Q: What does PBE give for YCr₆Ge₆ [#191] (+0.5% [0001] uniaxial strain)?
A: The calculated VBM–CBM gap is 0.00 eV.
In the lab, unstrained YCr6Ge6 (P6/mmm) shows a band gap of 0 eV (a metal, no gap).

Q: What does HSE06@PBE give for ordered In₀.₂₅Ga₀.₂₅Al₀.₅N [#111]?
A: The calculated VBM–CBM gap is 2.92 eV.

Task: estimate the PBEsol result for SnC [#186] (+3% (0001) biaxial strain).
Answer: calculated VBM–CBM gap 0.53 eV

Q: What does LDA give for ordered Sc₀.₆In₀.₂Al₀.₂N [#160]?
A: The calculated VBM–CBM gap is 0.80 eV.